DFT results

r²SCAN predicts that In3Al2P5 [Cm, monoclinic] has a calculated smallest direct gap of 1.933 eV. In the lab, In3Al2P5 (alloy, P63mc) shows a band gap of 2.23 eV (nanostructure, 300 K, photoluminescence).
GAM gives Ti3NbRu4 [P4/mmm] (remark: doubtful: it includes the strain energy of another functional's geometry) an energy of formation of -0.59 eV per atom.
DD-PBE0 gives BaYSe2H [P4/mmm, tetragonal] a calculated band gap of 2.46 eV.
r²SCAN predicts that the Hf3Si2 (101) surface [P4/mbm, tetragonal] (4.8 Å film) has a mean distance to the nearest neighbour of 2.610 Å, a distance between the film's outermost nuclei of 3.920 Å and a shortest distance between two atoms of 2.404 Å.
r²SCAN predicts that the (110) surface of MgAl2GeO6 [C2/c] (12.5 Å film) has a calculated band gap of 2.47 eV.
rSCAN gives Al4P2BiAs [I-4, tetragonal] an energy of formation of -0.49 eV per atom.
r²SCAN+D3(BJ) gives a sheet of 6H-PbI2 [P3m1] (1 layer) an electron affinity of 3.68 eV.
LDA predicts that a zirconium-on-titanium substitution (Zr_Ti) (next to 12 Co, 2 Ta and 2 Ti) in Ti2TaMoCo8 [Pmm2, orthorhombic] (1 in 4) has a density of states within about 0.4 eV of the Fermi level of 1.493 states/eV per atom and a largest spin moment on one atom of 0.000 μB.
r²SCAN gives a neutral Fe-on-Mg antisite (site 2 of 2) in Mg2FeRh4Ge [P4/mmm] (32-atom cell) a mean outward shift of the defect site's first shell of neighbours of -0.056 Å and a largest shift of a host atom of 0.057 Å.
r²SCAN predicts that the (010) surface of MgHgZnTe3 [Cm] (6.7 Å film) has an electron affinity of 3.52 eV.
vdW-DF3-opt2 predicts that the PbAl2ZrO6 (10-10) surface [P-3m1, trigonal] (11.9 Å film) has an ionization potential of 5.22 eV.
HSE06 predicts that neutral antisite sulfur on the lead sublattice (S_Pb) in PbCdSnS3 [P3m1, trigonal] (24-atom cell, from the pure elements) has a defect formation energy of 1.42 eV.
LDA predicts that SnGe6Si [I-4] has a calculated band gap of 0.00 eV.
HISS gives the CaPtPdGa2 (100) surface [P4/nmm, tetragonal] (8.2 Å film) a calculated band gap of 0.00 eV.
TASK gives Mg3Rh2Cu [P4/mmm, tetragonal] a density of states within about 0.2 eV of the Fermi level of 0.296 states/eV per atom.
r²SCAN predicts that a zinc-on-palladium substitution (Zn_Pd) (12-fold site) in Pd8AuSn6 [R-3, rhombohedral] (1 in 16) has a density of states within about 0.4 eV of the Fermi level of 0.330 states/eV per atom.